DFT results

compound & case & measured & method & calculated bandgap [eV] \\
\hline
beta-indium monoselenide & two-dimensional structure, 2-layer stack & bulk InSe (P63/mmc): band gap = 1.28 eV & HSE06@PBE & 1.72 \\